In$_3$Ni$_4$Mg$_2$ [R-3m] by r2SCAN meta-GGA -> volume 16 Å³/atom
Al$_4$CuCoV [P4/mmm] by r2SCAN meta-GGA -> magnetic moment 0.3 μB/atom
BeB$_2$F$_8$ [C2] by r2SCAN meta-GGA -> volume 13 Å³/atom
KCoAs [P4/nmm] by r2SCAN meta-GGA -> formation energy -0.3 eV/atom
trirutile V$_2$LiF$_6$ by r2SCAN+U+rVV10 -> spin polarisation of a current along its best direction 0.0 %, largest altermagnetic splitting 0.00 eV, mean altermagnetic splitting 0.000 eV, lead of the best altermagnetic order over the best other -45.6 meV per magnetic atom
RuK$_2$SbO$_6$ [R-3] by r2SCAN meta-GGA -> formation energy -1.6 eV/atom
LiAlSe2 (lithium aluminum selenide) [Pmc21, #26] by HSE06 hybrid DFT -> calculated band gap 3.3 eV [experiment: LiAlSe2 (Pna21): band gap 3.6 eV (powder, optical band gap)]
AlCsSiO$_4$ [C2/m] by r2SCAN+rVV10 -> volume 16 Å³/atom [experiment: AlCsSiO4 (Pna21): volume 16.22 Å³/atom (diffraction)]
TaV3C4 [I4/mmm] by r2SCAN meta-GGA -> volume 10 Å³/atom
CuCo$_7$Fe [R3] by r2SCAN meta-GGA -> magnetic moment 1.8 μB/atom
GaSr$_3$P$_3$ [Cmce] by r2SCANh -> calculated band gap 1.5 eV
Li$_4$GeO$_4$ [Cmcm] by HSE06 hybrid DFT -> magnetic moment 0.0 μB/atom
SiF$_4$ [I-43m] by GGA-PBE -> volume 20 Å³/atom
N2S4O4 [P-1], no spin by r2SCAN+D4 -> volume 15 Å³/atom
SnNiCoLi [F-43m], non-spin-polarized by r2SCAN meta-GGA -> volume 13 Å³/atom
CoTl$_3$Cl$_6$ [P2$_1$/c] by r2SCAN+U -> formation energy -1.0 eV/atom
NiU$_2$C$_2$ [I4/mmm], non-spin-polarized by r2SCAN meta-GGA -> volume 14 Å³/atom
InBa$_2$S$_3$Cl [Amm2] by r2SCAN+rVV10 -> volume 29 Å³/atom
GaFeMn$_6$Si$_2$ [I4/m] by r2SCAN meta-GGA -> largest atomic moment 3.38 μB, magnetisation 0.40 T, size of the spin polarisation at Fermi level 58 %, lead of parallel spins over the best other order -131 meV per magnetic atom
ordered BaHf$_{0.5}$Zr$_{0.5}$O$_3$ [Fm-3m] by r2SCAN meta-GGA -> density 7.22 g/cm³, energy above competing phases 0 meV/atom, cohesive energy 6.94 eV/atom
CuPtPdMg [I4/mmm] by r2SCAN meta-GGA -> bulk modulus 151 GPa
NaTa2H7 [Cmcm] by GGA-PBE -> magnetic moment 0.0 μB/atom
NaAg2TaTe4 [P-42m] by r2SCAN meta-GGA -> density 4.92 g/cm³, energy above competing phases 17 meV/atom, cohesive energy 3.41 eV/atom
PtKTe$_2$ [C2/m] by GGA-PBE -> calculated band gap 0.0 eV